Computed values

1. Cu2LiBa in R3m, rhombohedral: r2SCAN+D3(BJ) volume 23 Å³/atom
2. A15 Zr3Sn in Pm-3n: r2SCAN-L volume 22 Å³/atom; vs lab value: volume 22.31 Å³/atom (diffraction)